La2NiPd3As4 (C222) was studied in PET-OMat-S (machine-learned potential), where its enthalpy of formation equals -0.88 eV atom⁻¹.

Li2Tl2STe3 (C2) (+0.5% biaxial strain parallel to (001)) was studied in DFT-PBEsol, where its frequency of the lowest Γ-point optical mode (negative values denote imaginary frequencies) equals 36.18 cm⁻¹.

WNb2C3 (Cm) was studied in r2SCAN+SOC, where its DOS within ~0.2 eV of EF equals 0.598 states/eV per atom.

Co3Al (Fm-3m) was studied in r2SCAN+SOC, where its net spin moment equals 1.20 μB/atom.

Within optPBE-vdW, infinite-layer SrCuO2 (P4/mmm) (-0.8% biaxial strain parallel to (001)) (remark: without LO-TO splitting) is found to have a top zone-centre optical mode of 510 cm⁻¹. Experiment gives unstrained SrCuO2 (Cmcm) a highest zone-centre phonon of 580 cm⁻¹ (single crystal, polarized far-infrared reflectivity fit).

Within DFT-HSE06, ilmenite CdSnO3 (R-3) (-1.2% biaxial strain parallel to (10-10)) is found to have a calculated minimum direct energy gap of 2.899 eV. In experiments on unstrained CdSnO3 (ilmenite, R-3), the band gap is 3.07 eV.

Within WC, Nb4InGaC2 (P-6m2) is found to have a DOS within ~0.2 eV of EF of 0.452 states/eV per atom.

Ta2ZnC (R-3m) was studied in DFT-HSE06, where its calculated band gap equals 0.00 eV.

Within DFT-HSE06, NaLi2Sb (Fm-3m) is found to have a calculated minimum direct energy gap of 2.463 eV.

Within DFT-r2SCAN, ZrAl2Si2 (P-3m1) is found to have an out-of-plane (c-axis) ρλ product of 118.3 10⁻¹⁶ Ω m².

Within DFT (LDA), ScCu2Ga4 (R-3m) (constrained to the ScIr2Ga4 lattice) is found to have a DOS within ~0.2 eV of EF of 0.348 states/eV per atom.

18R-ZnS (R3m) was studied in DFT-HSE06, where its calculated minimum direct energy gap equals 3.496 eV. When ZnS (β, F-43m) is measured, the band gap is 3.6 eV (0 K).